dicalcium nitride (Ca2N) in R-3m, #166 by optB88-vdW => heat of formation -0.97 eV atom⁻¹
cotunnite-type calcium hydride in Pnma, #62 by r2SCAN => heat of formation -0.68 eV atom⁻¹ [expt.: formation enthalpy = -46.6 kcal/mol (orthorhombic)]
B19 TiPt by LAK => heat of formation -0.96 eV atom⁻¹
HgCdSBr in Cmmm, #65 by HSE06+D3 => heat of formation -0.28 eV atom⁻¹
pyrite-type platinum diantimonide by r2SCAN+D3 => heat of formation -0.54 eV atom⁻¹ [expt.: formation enthalpy = -159.6 kJ/mol (powder, high-temperature direct synthesis calorimetry)]
titanium dibromide (TiBr2) in P-3m1, #164 by PBE+D3 => heat of formation -1.06 eV atom⁻¹ [expt.: formation enthalpy = -402 kJ/mol (298 K)]
CsCuS6 in P-1 by B3LYP (remark: it relaxed far from the starting structure) => heat of formation -0.39 eV atom⁻¹
rock salt rubidium hydride by revTPSS => heat of formation -0.22 eV atom⁻¹ [expt.: formation enthalpy = -52.3 kJ/mol (powder, tabulated standard enthalpy of formation)]
rock salt silver bromide by vdW-DF3-opt2 => heat of formation -0.31 eV atom⁻¹ [expt.: formation enthalpy = -101 kJ/mol (298 K)]
D022 vanadium trialuminide by r2SCAN-L => heat of formation -0.33 eV atom⁻¹ [expt.: formation enthalpy = -111 kJ/mol, or -0.288 eV per atom (at 298 K, by calorimetry)]
cubic GaV4Se8 by vdW-DF3-opt2 => heat of formation -0.75 eV atom⁻¹
orthorhombic perovskite sodium manganese trifluoride by r2SCAN => heat of formation -2.94 eV atom⁻¹
lutetium nickel borocarbide (LuNi2B2C) in I4/mmm, #139 by RPBE => heat of formation -0.47 eV atom⁻¹
Bi2O2Se in I4/mmm by HSE06 => heat of formation -0.90 eV atom⁻¹ [expt.: formation enthalpy = -438 kJ/mol (give or take 0.035, at 298 K, from decomposition pressures)]
uranium tetraboride (UB4) in P4/mbm, #127 by PBE+D3 => heat of formation -0.52 eV atom⁻¹ [expt.: formation enthalpy = -245.7 kJ/mol (298 K)]
hexagonal Na3Sb in P63/mmc by r2SCAN-L => heat of formation -0.55 eV atom⁻¹ [expt.: formation enthalpy = -212.5 kJ/mol (solution calorimetry in 1 M HCl)]
NaGe3P3 in Pmc2_1, #26 by RPBE => heat of formation -0.19 eV atom⁻¹
Cd4P2I3 in Pbca, #61 by r2SCAN => heat of formation -0.46 eV atom⁻¹
Ba2CuTeO6 in C2/m, #12 by r2SCAN => heat of formation -2.02 eV atom⁻¹
A15 Ti3Ir in Pm-3n, #223 by PBEsol => heat of formation -0.58 eV atom⁻¹
wurtzite-stannite Li2CdGeS4 by PBEsol => heat of formation -0.86 eV atom⁻¹
HoPt2 in Fd-3m, #227 by BEEF-vdW, with its ensemble's spread => heat of formation -1.08 eV atom⁻¹
cubic strontium titanate in Pm-3m, #221 by PET-MAD (a learned potential that was trained on r2SCAN), at its own relaxed structure and not DFT's => heat of formation -3.47 eV atom⁻¹ [expt.: formation enthalpy = -1653 kJ/mol (perovskite, galvanic cell measurements)]
galena (lead sulfide) in Fm-3m, #225 by revPBE+D3 => heat of formation -0.61 eV atom⁻¹ [expt.: formation enthalpy = -98.32 kJ/mol (single crystal, 298.15 K)]